DFT results

| Crystal | Space group | System | Method | Result | experiment |
|---|---|---|---|---|---|
| CuHgInTe3 | Cm, No. 8 | - | HSE06 | E_form -0.37 eV per atom | - |
| Ni3RhGe2 | Pmc2_1, No. 26 | (010) face, no spin | r²SCAN | surface energy 1.79 J/m^2 | - |
| rock-salt vanadium monohydride | - | (111) face | r²SCAN | vacuum work function 4.57 eV | - |
| Cu4SnP10 | R3m, No. 160 | - | r²SCAN | V/N 18.1 Å3/atom | - |
| Ir2ZrSi | Pnma, No. 62 | - | r²SCAN | total magnetic moment per atom 0.00 μ_B/atom | - |
| Hf2Bi | I4/mmm, No. 139 | - | r2SCAN+rVV10 | calculated density 13.63 g/cm^3; E_hull (compound itself excluded from the hull) 76 meV/atom; atomization energy per atom 5.50 eV per atom; total DOS at the Fermi energy 0.80 per eV per atom | - |
| RbLa20Ag3S32 | I-4, No. 82 | (100) face | r²SCAN | surface energy 0.87 J/m^2 | - |
| ErZrN2 | R-3m, No. 166 | - | r²SCAN | V/N 12.8 Å3/atom | - |
| Au2CdSn | Pm, No. 6 | (110) face | RPBE | RPBE adsorption energy of OH 0.43 eV; RPBE adsorption energy of OOH 3.72 eV; RPBE adsorption energy difference (OH minus OOH) -3.297 eV | - |
| Ba8Sr2PdAu3O16 | P-4m2 | - | r²SCAN | V/N 16.9 Å3/atom | - |
| 1T-RhTe2 | P-3m1 | (0001) surface | RPA, on RPBE's structures | E_ads^RPA(OH) 0.84 eV | - |
| Hf6Zr3O | Cmc2_1, No. 36 | (130) face | r²SCAN | surface energy 2.00 J/m^2 | - |
| LiAgI2 | I-42d, No. 122 | - | r2SCAN+rVV10 | E_form -0.80 eV per atom | - |
| α-mercury | - | no spin | r2SCAN+rVV10 | V/N 24.9 Å3/atom | Hg (R-3m): volume 23.35 Å³/atom (diffraction) |
| PtSnO4 | Cmmm | neutral O vacancy, O-rich | HSE06 | ΔE_f 3.04 eV | - |
| Rb2Pt(CN)4 | Imma | - | DD-r2SCANH with spin-orbit coupling | calculated band gap 4.82 eV | - |